DFT results

formula	symmetry	system	functional	remark	theoretical bandgap [eV]	observed
triclinic CdMg4O6Zn	P1	-	PBEsol	-	1.94	-
cuprostibite (Cu2Sb)	-	-	PBEsol+D3(BJ)	-	0.00	band gap = 0 eV (a metal, no gap)
orthorhombic ordered Sn0.5Si0.5O2	Pmn2_1	(100) surface plane, slab thickness = 6.0 Å	HSE06+D3(BJ)	doubtful: the cells may differ in a second way, such as a distortion that only some of them made, so their differences needn't come from the stated change	2.83	-
w-BN	P6_3mc	(11-20) surface plane, slab thickness = 11.5 Å	HSE06@PBE	-	5.46	bulk BN (phase not stated): band gap = 6.4 eV (300 K, indirect)
rhombohedral Br3Sb	R-3	sheet, 2 ML	PBE0@PBE	-	4.34	-
ordered Mg0.5Zn0.5O	-	(110) film, ~8 Å thick ({100} of the parent cubic lattice)	PBE+D3	-	1.15	-
monoclinic ordered BeBr0.5Cl1.5	Cm	-	HSE06@PBE	-	7.36	-
monoclinic AgP2	P2_1/c	(001) surface plane, slab thickness = 18.1 Å	HSE06@PBE	-	0.63	-
PbGe3	P3m1	(11-20) surface, 6.3 Å film	PBEsol	-	0.00	-
NbO4Ti	-	(100) film, ~10 Å thick ({110} of the parent tetragonal lattice), outermost O replaced by Se	PBEsol+U	-	0.00	-
monoclinic S3Sb2	C2/m	-	HSE06@PBE	-	1.38	S3Sb2 (stibnite, orthorhombic, Pnma): band gap = 1.71 eV (powder, UV-vis reflectance)
trigonal As2S9SbTl9	P3m1	-	PBE	-	1.36	-